Calculated properties

CsNi₂Se₂ (cesium nickel selenide) (I4/mmm) was studied in r²SCAN+rVV10, where its ΔH_f equals -0.65 eV/atom.
Within r²SCAN+U, Pb₂Mn₂CrO₉ (lead manganese chromium oxide) (P1̄) is found to have an incompressibility of 68 GPa.
Within the study of a defect (r²SCAN, against HSE06's band edges), a Br interstitial in La₂O₂(O₂) (C2/m) is found to have an E_f(defect) at E_F = (E_V + E_C)/2 for the most favorable chemical potentials of 4.04 eV and a midgap interstitial formation energy E_form relative to the elemental phase of 2.96 eV.
Cd₄BeTe₅ (cadmium beryllium telluride) (I4̄) was studied in G0W0@r²SCAN, where its computed QP gap at the G0W0 level equals 2.23 eV.
chalcopyrite BeSiAs₂(1 1 0) was studied in r²SCAN, where its IP equals 5.45 eV.
SmTiGe (samarium titanium germanide) (I4/mmm) was studied in r²SCAN (remark: 4f moments left out), where its net magnetic moment μ equals 0.65 Bohr magnetons per atom.
A Cu interstitial in lead(IV) sulfide (I4/mcm) was studied in r²SCAN, against HSE06's band edges, where its donor depth below E_c equals 0.15 eV, its acceptor charge transition level referenced to the VBM equals 0.38 eV and its energy separation between the deepest defect level and the nearest band edge equals 0.15 eV.
The (110) surface of Mn2Pt5Ga (Cmmm) was studied in r²SCAN, where its E_surf equals 1.87 J m-2.
Within r²SCAN, BiTa₇O₁₉ (bismuth tantalum oxide) (P6̄c2) is found to have a surface V_O formation energy of 4.10 eV.
Mg₃Te₂Se (Cmc2₁) was studied in DD-RSH-CAM, where its computed DD-RSH-CAM band gap equals 4.05 eV.
A (1 0 0) slab of Ba₂Sn₃O₈ (barium tin oxide) (C2/m) (atoms: as cut) was studied in G0W0@r²SCAN, with the vacuum from r²SCAN, where its G0W0 ionization potential equals 3.51 eV and its electron affinity from one-shot GW equals -0.92 eV.
Within r²SCAN, the (111) surface of Co3Al3Si4 (Im-3m) (no spin) is found to have a work function φ of 4.54 eV.
Within r²SCAN, Ag16Hg7RhGe8O32 (P1) (remark: the magnetic order is undecided) is found to have a net magnetic moment μ of 0.02 Bohr magnetons per atom.
Within OFR2, NiIrSi (nickel iridium silicide) (F4̄3m) is found to have an average volume per atom of 13.4 Å^3/atom.
CsBiO₂ (cesium bismuth oxide) (C2/c) was studied in r²SCAN, where its G-modulus equals 12 GPa and its E-modulus equals 31 GPa.
ordered Mg₀.₂Hg₀.₈Te (I4̄m2) was studied in r²SCAN+rVV10 (remark: no self-trapped carrier was found), where its energy gain upon hole self-trapping equals 0.00 eV.
Within r²SCAN+rVV10, KInO₂ (potassium indium oxide) (R3̄m) is found to have an incompressibility of 105 GPa.
Within RPA, on RPBE's structures, the (111) surface of TmPt2Cu (P4/mmm) (sites: 1) is found to have an E_ads(O) from the RPA of -0.18 eV, a RPA adsorption energy of CO of -1.00 eV and a RPA relative adsorption energy E_ad(O) − E_ad(CO) of 0.81 eV.
Within HSE06, CaAsS₃ (P2₁/c) is found to have a computed min. direct gap of 3.29 eV and a computed E_g (with SOC) of 3.13 eV.
Within B3LYP, a neutral Hf vacancy in Sr₂Hf₃O₈ (strontium hafnium oxide) (C2/m) is found to have a M_tot(with vacancy) − M_tot(pristine) of 0.00 μB.
Within r²SCAN, Mg₂In₂S₅ (magnesium indium sulfide) (P3̄m1) is found to have a net magnetic moment μ of 0.00 Bohr magnetons per atom.
Ba (Im-3m) was studied in r²SCAN+rVV10, where its average volume per atom equals 62.7 Å^3/atom. Experiment gives it a volume of 63.44 Å³/atom (300 K, diffraction).
Within HSE06, Cu₂ZnSiTe₂S₂ (Fmm2) is found to have a computed min. direct gap of 0.97 eV and a computed E_g (with SOC) of 0.95 eV.
Ag₁₆Cu₈RhO₄(PO₄)₇ (P1) was studied in r²SCAN, where its mass per unit volume equals 6.22 g cm⁻³, its ΔE vs. competing phases equals 106 meV/atom and its E_coh equals 4.21 eV/atom.